| crystal | space group | case | functional | calculated energy band gap [eV] | observed |
|---|---|---|---|---|---|
| TiBr2I2 | Cmmm | +3.6% shear strain between [001] and [100] | vdW-DF3-opt1 | 0.27 | - |
| AuAg2Sn4 | C2/m | - | HSE06 | 0.00 | - |
| tetragonal Sc₅Cu₄Al | #123 | - | HSE06 | 0.00 | - |
| Nb8Ta3AlMo4 | Pm-3m | - | LDA | 0.00 | - |
| AlB2-type niobium diboride | - | shear strain of +2.25% between the [1-100] and [11-20] directions | HSE06 | 0.00 | unstrained NbB2 (AlB2 type, P6/mmm): band gap 0 eV (a metal, no gap) |
| orthorhombic AgCu₂GaS₄ | #31 | -3% [001] uniaxial strain | PBEsol+DMFT | 0.00 | - |
| rhombohedral Sc₃InO₆ | #146 | - | HSE06 | 5.62 | - |
| tetragonal PtNi₃ | #139 | alternating spin-up and spin-down (100) planes | PBEsol | 0.00 | - |
| Sn2Pt3S5Se5 | P3m1 | at 2 GPa | HSE06+D3(BJ) | 0.46 | - |
| orthorhombic Si₂CGe | #35 | +3% axial strain along [001] at fixed cross-section | r²SCAN | 0.00 | - |
| Y2PtZnO6 | R-3 | - | DD-RSH-CAM | 4.79 | - |
| triclinic Pt₂NiPdO₈ | #2 | - | HSE12 | 2.23 | - |
| trigonal Ge₂Ga₂S₅ | #164 | - | N12-SX | 0.00 | - |
| chalcopyrite cadmium tin phosphide | #122 | under biaxial strain of +2% in the (100) plane | HSE06 | 1.07 | unstrained CdSnP2 (I-42d): band gap 1.17 eV |
| tetragonal Cd₂Sn₂SeS₃ | #139 | - | HSE06 | 0.00 | - |
| orthorhombic MgV₂O₅ | #63 | shear strain of +3.38% between the [001] and [100] directions | HSE06 | 3.45 | - |
| cubic NbCo₄Pt | #216 | +3% equibiaxial strain in (001), other strain components zero | PBEsol+DMFT | 0.00 | - |
| ferroelectric orthorhombic hafnium dioxide | - | - | LDA | 4.35 | HfO2 (amorphous): band gap 5.7 eV (electron energy loss spectroscopy) |
| Ga4PBi3 | P-43m | - | SCAN | 0.00 | - |
| hexagonal CuGa₂SiO₆ | #187 | - | r²SCAN+D4 | 0.00 | - |
| orthorhombic V₆Ni₃Pt | #38 | - | OFR2 | 0.00 | - |
| hexagonal Sc₃RuGa₃Ge₂ | #189 | - | PBEsol | 0.00 | - |
| triclinic C₄H₁₂I₄N₂ | #2 | at 3 GPa | M06-2X | 4.97 | - |
| monoclinic Ni₂AgCu₅ | #12 | +2% equibiaxial strain in (010), other strain components zero | HSE06 | 0.00 | - |
| Sn2Ge2SeTe3 | Cm | +3% shear strain between [010] and [001] | HSE06@PBE | 0.59 | - |
| Mg2Hg3SeSTe3 | C2221 | - | HSE06 | 1.03 | - |
| Ru6Al5Si | Cmmm | - | HSEsol | 0.00 | - |
| DyPtSb | I-4m2 | at 3 GPa | PBEsol | 0.00 | - |
| orthorhombic PdRu₅Ge₃ | #38 | - | SCAN+rVV10 | 0.00 | - |
| tetragonal Ag₂Li₂TiS₄ | #121 | +2% axial strain along [001] at fixed cross-section | HSE06 | 3.00 | - |
| tetragonal Co₃Ni₂ | #123 | +2.25% equibiaxial strain in (110), other strain components zero | HSE03 | 0.00 | - |
| trigonal Pd₃ZrSSe₄ | #156 | - | HSE06 | 0.00 | - |